First-principles data

Calculations on the (101) surface plane of La₂SbO₂ in I4/mmm (11.5 Å film) with HSE yield a calculated band gap of 0.00 eV. In the lab, La2SbO2 (anti-ThCr2Si2 type tetragonal, I4/mmm) shows a band gap of 0.17 eV (film, optical absorption).